| Formula | Space group | Case | Theory | V/N [Å³/atom] | lab value |
|---|---|---|---|---|---|
| MoSeTe | R3m | - | DFT-LDA | 21.7 | - |
| MnFe4Co2 | Fmm2 | - | MACE-MPA-0 (machine-learned potential) | 11.6 | - |
| AlB3P4 | P-43m | - | DFT (PBE) | 13.9 | - |
| Mo2SeTe3 | P3m1 | +1.5% biaxial strain in the (0001) plane | CHGNet 0.3.0+D3(BJ) (machine-learned potential) | 23.5 | - |
| 2H-WSSe | - | -1% biaxial strain in the (0001) plane | PBE+D3(BJ) | 18.3 | - |
| MgMnTe2 | Cm | +2.25% uniaxial strain along [001] | DFT (PBEsol) | 31.6 | - |
| Y2Pd2Pb | P4/mbm | +0.5% uniaxial strain along [001] | PET-OMat-S (machine-learned potential) | 22.9 | unstrained Y2Pd2Pb (P4/mbm): volume 21.95 Å³/atom (diffraction) |
| Ni5AuSn2 | Amm2 | -1.5% uniaxial strain along [010] | PET-OMat-S (machine-learned potential) | 13.9 | - |